1. HfB2O5 (P3121): HSE computed least direct gap 5.70 eV
2. silicon carbide (P2₁): HSE computed least direct gap 3.32 eV [lab value: SiC (3C, F-43m): smallest direct gap = 6.0 eV (298 K)]
3. Cd₃Te₂Cl₂ (P4₂/nmc): r2SCAN+rVV10 computed least direct gap 1.56 eV
4. ZnAl₂GeAs₄ (I4̄2m): HSE computed least direct gap 1.78 eV, computed band gap with spin-orbit coupling 1.51 eV, density 4.47 g/cm³, energy above competing phases 6 meV/atom
5. Cu₂CdGeO₄ (C2/c): HSE computed least direct gap 1.81 eV, computed band gap with spin-orbit coupling 1.77 eV
6. Al₂W₃N₆ (P6₃/mcm): HSE computed least direct gap 1.62 eV, computed band gap with spin-orbit coupling 0.88 eV
7. BaAg₂GeS₄ (I4̄2m): r2SCANh computed least direct gap 2.15 eV, computed band gap with spin-orbit coupling 1.69 eV, density 4.85 g/cm³, energy above competing phases -41 meV/atom [lab value: band gap = 2.02 eV (powder, UV-Vis-NIR diffuse reflectance), density = 4.93 g/cm³ (tetragonal, calculated from X-ray cell)]
8. MgSb₂S₄ (Pnma): HSE computed least direct gap 1.96 eV, density 4.01 g/cm³, energy above competing phases 31 meV/atom
9. Sm₃BeAlO₇ (P6₃): HSE (remark: 4f levels left out) computed least direct gap 6.38 eV
10. AlGeTe (P3̄m1): HSE computed least direct gap 1.18 eV, computed band gap with spin-orbit coupling 1.11 eV
11. BaGaI3 (Pnma): HSE computed least direct gap 2.59 eV, computed band gap with spin-orbit coupling 2.54 eV, density 4.54 g/cm³, energy above competing phases 57 meV/atom
12. palmierite-type strontium orthovanadate: HSEsol computed least direct gap 5.61 eV, computed band gap with spin-orbit coupling 5.41 eV, density 4.62 g/cm³, energy above competing phases -79 meV/atom [lab value: band gap = 3.45 eV (powder, 295 K, UV-visible diffuse reflectance)]
13. YScO3 (Ibca): HSE computed least direct gap 5.66 eV, computed band gap with spin-orbit coupling 5.64 eV, density 4.53 g/cm³, energy above competing phases 38 meV/atom [lab value: YScO3 (perovskite, Pnma): density = 4.931 g/cm³ (from unit-cell volume); YScO3 (phase not stated): band gap = 5.8 eV (film, co-sputtered on Ge)]
14. alpha-tin monoxide: HSE computed least direct gap 2.71 eV [lab value: smallest direct gap = 2.5 eV]
15. BiAuCl₄ (P4₁22): HSE computed least direct gap 3.62 eV, computed band gap with spin-orbit coupling 2.59 eV
16. Si₂OSe₃ (P4̄n2): HSE computed least direct gap 3.14 eV, computed band gap with spin-orbit coupling 3.09 eV